Calculated properties

Compound & Space group & Theory & E_f [eV per atom] & measured \\
\hline
Sc3Ga5O12 & Pc & r²SCAN & -2.73 & - \\
corundum-type Mg4Nb2O9 & - & HSE06 & -2.84 & formation enthalpy -4424 kJ/mol (powder, DSC heat of reaction of MgO with Nb2O5) \\
CsMgBr3 & P6_3/mmc, no. 194 & r²SCAN+rVV10 & -1.91 & - \\
CsBS2 & I4/mcm, no. 140 & r²SCAN+rVV10 & -0.97 & - \\
NaHgP & P63mc & r²SCAN & -0.28 & - \\
Hf6ZnSb2 & P-62m, no. 189 & r²SCAN & -0.48 & - \\
CuAlP4 & P4_1, no. 76 & r²SCAN & -0.34 & - \\
YZrSi & P4/nmm & r²SCAN & -0.72 & - \\